Calculated properties

LDA predicts that full-Heusler Li2NaSb has a density ρ of 3.584 g/cm3, an avg. NN distance rNN of 2.879 Å, an a of 6.649 Å and a mean Sb-site bond distance (CN = 8) of 2.879 Å.

r²SCAN predicts that CaCdPF (P4/nmm, No. 129) has a computed min. direct gap of 1.636 eV.

GGA-PBEsol predicts that β-Ti3Au (Pm-3n) has a frequency of the lowest Γ-point optical mode (negative values denote imaginary frequencies) of 107.5 cm-1.

HSE06@PBE gives an ultrathin sheet of SnTe (tin telluride) (uniaxial strain εyy = +1.5%, y in-plane and ⊥ shortest lattice vector) (remark: doubtful: the k-points may have missed a band edge, or a crossing of bands) an electron affinity of 3.28 eV.

GFN1-xTB (tight binding) predicts that Ga3AlAs3Sb (Cm) (-1.6% uniaxial strain along [001]) has an elastic strain energy of 1.437 meV per atom and a σ (uniaxial, tension positive) of -1.152 GPa.

GW (G0W0@PBEsol) predicts that half-Heusler TiPtGe (F-43m) (+1.6% biaxial strain in the (001) plane) has a computed min. direct gap of 2.001 eV.

GGA-PBE predicts that MgMnZnN3 (Cc, No. 9) has an E_f of -0.30 eV per atom.

PBE0@PBE predicts that WMoS3Se (Cm, No. 8) has a computed min. direct gap of 2.856 eV.

LDA predicts that Ag3In3Sn2 (Pmm2, No. 25) (under an applied pressure of 2 GPa) has a mean density of states in a window of roughly ±0.2 eV centred on EF of 0.350 states/eV per atom.

AM05 gives Te (Pm-3m) a mean density of states in a window of roughly ±0.2 eV centred on EF of 0.576 states/eV per atom and an average Fermi velocity of 15.44 10⁵ m/s.

GGA-PBEsol gives NbAg (R-3m, No. 166) a computed VBM–CBM gap of 0.00 eV.

r²SCAN gives Tl2Co2B2O7 (P-31c, No. 163) a maximum atom-resolved spin moment of 2.580 μB.

PET-MAD-S 1.6 (machine-learned potential) predicts that Ba2ZnGe2O7 (P-421m, No. 113) has a cell volume per atom of 16.2 A^3/atom.

LDA predicts that CoNiSi4 (R-3m, No. 166) (remark: doubtful: it includes the strain energy of another functional's geometry) has an E_f of -0.57 eV per atom.

Experimentally, Si (phase not stated) has a band gap of 1.12 eV (298 K, indirect, bulk). SCC-DFTB (tight binding) gives Si (C2/m) a computed VBM–CBM gap of 1.14 eV.

Measurements on unstrained Ta2O5 (Amm2) find a band gap of 4.0 eV (powder, diffuse reflectance). r²SCAN gives Ta2O5 (tantalum pentoxide) (Cmmm, No. 65) (under uniaxial strain of +3% in the [100] direction) a computed min. direct gap of 3.138 eV.

GW (G0W0@PBE) predicts that AlBN2 (P3m1, No. 156) has a computed min. direct gap of 6.650 eV.

In the lab, Na2PtO2 (Immm) shows a = 3.119, b = 4.585, c = 9.588 Å (diffraction, on the paper's own axes). GGA-PBE predicts that Na2PtO2 (Immm, No. 71) (-2.4% isotropic strain within the (001) plane) has an a of 3.098 Å, a cell parameter along the b axis of 4.531 Å, a lattice constant c of 9.765 Å, a density ρ of 6.615 g/cm3, an avg. NN distance rNN of 2.153 Å and a minimum first-shell distance around O of 2.059 Å.

GGA-PBEsol gives HgCdSeTe (Pm, No. 6) a cell volume per atom of 31.5 A^3/atom.

GGA-PBEsol predicts that an ultrathin sheet of Sn2GeTe4Se2 has a work function Φ of 5.16 eV.

PBE0@PBE predicts that Sn3GeSe8 (P2/m, No. 10) (remark: doubtful: the step to a band edge, which was taken from another method's bands, may not hold here) has a computed VBM–CBM gap of 1.25 eV.

GGA-PBE gives Sr2HfSnO6 (P4/mmm) a cell volume per atom of 14.2 A^3/atom.

PBE+D4+SOC gives InTe (indium monotelluride) (P63/mmc, No. 194) a C44 of 9.52 GPa and a Hill-averaged Poisson ratio of 0.266.

RPBE predicts that Cs2AgSbI6 (cesium silver antimony iodide) (P4/mmm, No. 123) (+1.2% isotropic strain within the (100) plane) has a computed VBM–CBM gap of 0.00 eV.